DFT results

Crystal, Space group, Case, Theory, Remark, Calculated VBM–CBM gap [eV], observed
monoclinic ordered GeS0.5Te1.5, "Cm, No. 8", "(001) biaxial strain, ε = +0.8%", HISS, doubtful: a label or description may not fit the structure that was computed, 0.95, -
Sr6Si2N, Fm-3m, -, r²SCAN, -, 0.00, -
hexagonal NaMgAs, "P-6m2, No. 187", -, MN12-SX, -, 0.90, -
hexagonal Ti4Ni3, "P6/mmm, No. 191", -, PBEsol+DMFT, -, 0.00, -
tetragonal K2HgSiSe4, "I-42m, No. 121", +1.2% strain applied along the [001] axis, HSE06, -, 2.63, -
Zn3SSe2, Immm, -, r²SCAN, -, 0.00, -
hexagonal AgCuGa2O4, "P-6m2, No. 187", P = 3 GPa, HSE06, -, 1.78, -
tetragonal NbVF6, "I4/mmm, No. 139", "(001) biaxial strain, ε = +1.5%", WC, -, 0.00, -
BaSb2O6, Pbam, -, HSE06, -, 2.57, -
hexagonal SnSSe, "P6_3mc, No. 186", -, r²SCAN+rVV10, -, 1.05, "SnSSe (alloy, P-3m1): band gap 1.59 eV (nanostructure, diffuse reflectance)"
tetragonal Sn3Ge2Si, "I-4m2, No. 119", -, GGA-PBEsol, -, 0.00, -
monoclinic ordered Mg2PbSe2.5S0.5, "C2/m, No. 12", -, HSE06, -, 1.60, -